Simulation summary

| Crystal | Space group | Case | measured | Functional | Remark | Calculated band gap [eV] |
|---|---|---|---|---|---|---|
| ordered ScGa0.5Al0.5O3 | P-6m2, no. 187 | -3.6% biaxial strain parallel to (0001), zero out-of-plane strain | - | GW (G0W0 from PBE) | - | 5.74 |
| Bi2Se2Te | - | nanosheet | - | HSE06 | - | 1.70 |
| TaZr3Si3Ge | Pmm2 | - | - | PBE | - | 0.00 |
| MoSSe | P-6m2, no. 187 | +1.6% (0001) biaxial strain | MoSSe (P3m1): optical gap 1.68 eV (film, 1 layer, photoluminescence) | PBE+SOC | - | 0.33 |
| ordered HfGe0.5Si0.5O4 | C2/m, no. 12 | - | - | vdW-DF-C09 | - | 1.37 |
| Sb2O5 | P2_1/c, no. 14 | +1.6% (100) biaxial strain | Sb2O5 (phase not stated): band gap 3.0 eV (anodic passive film on the metal) | PBEsol | doubtful: this method may have relaxed the cell to another structure than the given one | 0.37 |
| BO2N | - | sheet | - | rev-vdW-DF2 | - | 0.37 |
| ordered Rb1.5K1.5AuO | P-4m2, no. 115 | uniaxial strain ∥ [110]: +2.4% | - | PBE0@PBE | doubtful: the step to a band edge, which was taken from another method's bands, may not hold here | 2.29 |
| ordered Sn0.4Si0.6 | Cm, no. 8 | -1% (001) biaxial strain | - | PBE0@PBE | doubtful: the step to a band edge, which was taken from another method's bands, may not hold here | 1.33 |
| SnS | Pnma, no. 62 | -2.4% biaxial strain parallel to (010), zero out-of-plane strain | unstrained SnS (Pnma): band gap 1.07 eV | HSE06 | doubtful: the k-points may have missed a band edge, or a crossing of bands | 0.93 |
| BeZnSeTe | P3m1, no. 156 | - | - | HSE06 | - | 2.27 |
| ordered W0.5Mo0.5O3 | P42_12, no. 90 | - | - | HSE06@PBE | - | 2.11 |
| Al2RhTi | I4/mmm, no. 139 | using the TiCoAl2 cell parameters | - | WC | - | 0.00 |
| Ba3Zr2S7 | I4/mmm | -2.4% biaxial strain in the (001) plane, other dimensions held | unstrained Ba3Zr2S7 (P42/mnm): band gap 1.28 eV (single crystal, 295 K, photoluminescence peak) | HSEsol | - | 1.15 |
| CdSnBr4 | C2/m | on the lattice of CdSnCl4 | - | LDA | - | 1.84 |
| hexagonal CsMgCl3 | P63/mmc | -4.5% biaxial strain in the (0001) plane, other dimensions held | unstrained CsMgCl3 (P63/mmc): band gap 8.5 eV | PBE | - | 5.39 |
| α-BeI2 | Ibam | - | - | PBE+D3(BJ) | - | 3.79 |
| Ca2NBr | R-3m, no. 166 | +0.75% (0001) biaxial strain | - | LDA | - | 2.39 |
| ordered Cd0.5Mg0.5S0.5Se0.5 | Pmm2, no. 25 | - | - | PBE | - | 1.58 |
| ordered Hf0.5Ti0.5O2 | R-3m, no. 166 | - | Hf0.5Ti0.5O2 (orthorhombic, Pbcn): optical gap 3.42 eV (film, annealed, indirect allowed transition, XPS Hf:Ti 0.38:0.62, optical absorption) | LDA+U | - | 2.15 |
| H2PbMoO6 | R-3, no. 148 | using the H2SnMoO6 cell parameters | - | HSE06@PBE | - | 2.40 |
| PbTiO3 | Amm2 | -1% biaxial strain in the (100) plane | - | PBE | - | 2.15 |
| Cs2CdSnBr5Cl | Amm2 | - | - | PBE+D3 | - | 0.66 |
| ordered Si0.5Ge0.5 | R3m, no. 160 | +1% (0001) biaxial strain | Si0.5Ge0.5 (alloy, amorphous): optical gap 1.45 eV (film, hydrogenated a-Si,Ge:H, about 50 at.% Ge, glow discharge, Tauc plot) | GW (G0W0 from PBE) | - | 0.84 |
| ordered In0.25Ga0.75Se0.75S0.25 | P3m1, no. 156 | - | - | r2SCAN+rVV10 | - | 1.28 |
| Li2PdIn | F-43m | - | - | optB88-vdW | - | 0.00 |
| MoTeO6 | Pmn2_1, no. 31 | +2% biaxial strain parallel to (010), zero out-of-plane strain | - | PBE | - | 0.00 |
| Ni3TeO6 | R3, no. 146 | +2% biaxial strain parallel to (0001), zero out-of-plane strain | unstrained Ni3TeO6 (R3): band gap 2.6 eV (single crystal, optical transmittance) | PBEsol | - | 0.19 |
| PbGeSiN4 | I2_12_12_1, no. 24 | - | - | PBEsol | - | 0.54 |
| Ga4Te2SeS | P3m1 | - | - | HSE06@PBE | - | 0.48 |
| ordered GeTe0.5Se0.5 | Pmc2_1, no. 26 | - | - | HSE06 | - | 0.88 |
| Cd3S2Se | Cm, no. 8 | - | - | HSE06@PBE | - | 1.79 |